Calculated properties

According to DFT (r2SCAN), triclinic RuHf$_{15}$O$_{32}$ (P1) has a theoretical density of 10.22 g/cm³, an energy above the convex hull of competing phases of 49 meV/atom and an atomization energy per atom of 7.60 eV/atom. At the DFT (r2SCAN) level, orthorhombic Zn$_2$RhCe (Cmcm) shows a formation energy of -0.6 eV/atom. At the DFT (r2SCAN) level, rhombohedral IrMn$_3$Zr$_2$(11$\bar{2}$6) surface (R$\bar{3}$m) shows a surface energy σ of 2.2 J/m2. At the DFT (r2SCAN) level, cubic Cd$_2$Au (Fm$\bar{3}$m) shows a mean atomic volume of 23 Å³/atom. According to r2SCAN+U+rVV10, inverse spinel Fe$_2$NiO$_4$ (Imma) has a bulk modulus of 202 GPa. In the lab, Fe2NiO4 (Fd-3m) shows a bulk modulus of 198.2 GPa (single crystal, from measured single-crystal elastic constants). According to DFT (r2SCAN), GdZnGe (P63/mmc) has a net magnetization of 0.0 Bohr magnetons per atom. According to r2SCAN+U, triclinic Cr$_8$Sc$_7$BiTe$_8$O$_{48}$ (P$\bar{1}$) has a bulk modulus of 174 GPa. At the r2SCAN+rVV10 level, Ti2In2N (R-3m) shows an elongation of the Wulff shape of 1, a degree of flatness of the equilibrium particle shape of 1.28, a Wulff area ratio A$_{hkl}$/A$_{total}$ for the dominant form of 54 %, an average surface energy of the equilibrium crystal shape of 1.189 J/m2, a formation energy of a 5 nm nanoparticle of -0.805 eV/atom and a sphericity (Wulff construction) of 0.87. According to DFT (r2SCAN), tetragonal CuAg$_2$AsSe$_4$ (I$\bar{4}$) has a formation energy of -0.1 eV/atom. According to r2SCAN+rVV10, the (101) surface of Ag3PS4 (Pmn21) has a surface energy σ of 0.4 J/m2. At the r2SCAN+rVV10 level, cubic CdPo (F$\bar{4}$3m) shows a formation energy of -0.3 eV/atom. At the r2SCAN+rVV10 level, orthorhombic Rb$_3$PS$_4$ (Pnma) shows an energy of the self-trapped hole level above the valence band maximum of 1.40 eV and an energy gain upon hole self-trapping of 0.435 eV. At the DFT (r2SCAN) level, tetragonal Al$_4$Fe$_5$ (I4/mmm) shows a theoretical density of 5.53 g/cm³, an energy above the convex hull of competing phases of 71 meV/atom, an atomization energy per atom of 4.36 eV/atom and a D(E$_F$) of 0.49 per eV per atom. At the DFT (r2SCAN) level, orthorhombic Al$_2$Ga$_3$Ti$_3$ (Pmmm) shows a formation energy of -0.5 eV/atom. According to DFT (r2SCAN), orthorhombic Ta$_3$Zr$_2$Si$_4$ (Pnma) has a net magnetization of 0.0 Bohr magnetons per atom. At the DFT (r2SCAN) level, the (100) surface of Ni2GaO4 (Fd-3m) shows an E$_{ad}$ (intact NH$_3$, r2SCAN) of -0.80 eV. At the PET-MAD, on structures that it relaxed and DFT didn't level, hexagonal Yb$_3$Ge$_5$(10$\bar{1}$0) surface (P$\bar{6}$2m) (remark: on the Ge side of (10−10), next to Ge and Yb) shows a dissociative adsorption barrier of gas-phase NH$_3$ (MLIP, on MLIP-relaxed structures) of 0.82 eV, a MLIP activation barrier E$_a$ for dissociation of adsorbed NH$_3$ at MLIP-optimized geometries of 1.65 eV, a transition-state energy E$_{TS}$ for dissociative adsorption of NH$_3$ (ML force field for both relaxation and energies) of 0.817 eV and a NH$_3$ dissociation final-state energy E$_{FS}$ (adjacent fragments, ML potential energies and geometries) of -0.09 eV. At the DFT (r2SCAN) level, tetragonal Ca$_{16}$Al$_{24}$Cr$_3$O$_{64}$S (I$\bar{4}$) shows a mean atomic volume of 15 Å³/atom. At the HSE06 with spin-orbit coupling where it matters, averaged at 300 K, over all directions level, monoclinic SnHgAg$_2$Te$_2$Se$_2$ (C2) (carriers: holes) shows an average hole effective mass (HSE06) of 0.43 m_0. According to DFT (r2SCAN), rhombohedral Zr$_3$O(10$\bar{1}$0) surface (R32) has a surface energy σ of 1.9 J/m2. At the DFT (r2SCAN) level, rhombohedral Ni$_3$Cu$_3$Li$_4$Te$_2$O$_{16}$ (R32) (remark: the magnetic order is undecided) shows a net magnetization of 0.2 Bohr magnetons per atom. According to r2SCAN+rVV10, monoclinic FePb$_{15}$S$_{48}$(20$\bar{1}$) surface (Cm) has a surface energy σ of 0.2 J/m2. According to DFT (r2SCAN), monoclinic Fe$_3$Si$_2$O$_8$(100) surface (P2$_1$/c) has an ionization potential (IP) of 6.3 eV. According to HSE06+D3, Sr2Bi2S5 (Pnma) has a net magnetization of 0.0 Bohr magnetons per atom. At the hybrid DFT (HSE06) level, monoclinic ordered LaI$_{0.5}$Cl$_{2.5}$ (Cm) shows a calculated bandgap of 4.7 eV. According to DFT (r2SCAN), tetragonal TiDySi (P4/nmm) has an elastic shear modulus of 59 GPa and an elastic modulus (E) of 147 GPa. At the r2SCAN+rVV10 level, cubic SnLu$_3$C(210) surface (Pm$\bar{3}$m) shows an E$_{vac}$ − E$_F$ of 3.5 eV. According to r2SCAN, from the elastic constants, monoclinic Ti$_8$BePb$_7$O$_{24}$ (Pm) has a longitudinal elastic wave velocity of the polycrystalline aggregate of 4.27 km/s, a v$_t$ (polycrystal) of 2.48 km/s and a Θ$_D$ (elastic) of 326 K. According to DFT (r2SCAN), the neutral V$_\text{O}$ defect in monoclinic TiLiSi$_2$O$_6$ (C2/c) has a net moment change per monovacancy (ΔM$_{vac}$) of 0.00 μB. According to hybrid DFT (HSE06), triclinic Al$_3$Ca$_3$N$_5$ (P$\bar{1}$) has a formation energy of -1.2 eV/atom. According to r2SCAN+rVV10, monoclinic RhAs$_2$ (P2$_1$/c) has a net magnetization of 0.0 Bohr magnetons per atom. At the DFT (r2SCAN) level, tetragonal Ir$_4$MgB$_4$(100) surface (P4$_2$/n) shows a surface energy σ of 1.3 J/m2.